Computed values

PET-OMAD-S (machine-learned potential) predicts that Cd2Mg4S5Se (R3m, no. 160) has a lowest ω_opt(Γ) (< 0 if imaginary) of 26.84 cm-1.
r2SCAN predicts that BaSi2 (P6/mmm, no. 191) (-3% biaxial strain in the (11-20) plane) has a cell volume per atom of 24.3 Å3/atom. When unstrained BaSi2 (P6/mmm) is measured, the volume is 26.87 Å³/atom (diffraction).
r2SCAN gives Sr2TiRuO6 (I4/m, no. 87) (at 20 GPa) a ΔV/V0 of -8.382 %.
HSE06+D3(BJ) predicts that CuAgBr2Cl2 (C2, no. 5) (remark: not the ground state; doubtful: the cell isn't fully relaxed) has a DOS near EF (about ±0.4 eV) of 0.187 states/eV per atom, a spin polarization near the Fermi level of -29.53 %, a highest spin moment of any atom of 0.648 Bohr magnetons and a mixing enthalpy with respect to P2/m AgBrCl and P2/m CuBrCl of -15.91 meV/atom.
HSE06 predicts that TaNiSi4 (R-3m, no. 166) has a DOS near EF (about ±0.2 eV) of 0.384 states/eV per atom.
HSE06 predicts that Sc2Te3 (P21/m) has a calculated bandgap energy of 0.97 eV.
N12-SX predicts that Cs2MoOBr5 (I4mm, no. 107) (+3% biaxial strain in the (001) plane, other dimensions held) has a total magnetic moment per atom of 0.11 Bohr magnetons per atom.
r2SCAN predicts that WAl3 (Pm-3m, no. 221) has a lowest ω_opt(Γ) (< 0 if imaginary) of 197.9 cm-1.
LDA predicts that LiO2Cl (Cmcm) has a mean electronic dielectric constant ε∞ of 2.706 and a polarization-averaged long-wavelength refractive index of 1.645.
PBEsol gives fluorite-type SrCl2 (Fm-3m) (+2.4% biaxial strain in the (111) plane) an energy relative to the unstrained structure of 3.993 meV/atom and an average in-plane stress (tensile positive) of 1.034 GPa.
r2SCAN gives Ru2Rh4In5Ga (I4mm, no. 107) (+1% uniaxial strain along [110]) a DOS near EF (about ±0.4 eV) of 0.379 states/eV per atom, an energy relative to the unstrained structure of 0.757 meV/atom and a uniaxial normal stress (compression negative) of 1.557 GPa.
HSE06 gives ordered Sn0.125Ge0.75Si0.125 (I-4, no. 82) (+1% biaxial strain in the (001) plane) a cell volume per atom of 24.2 Å3/atom.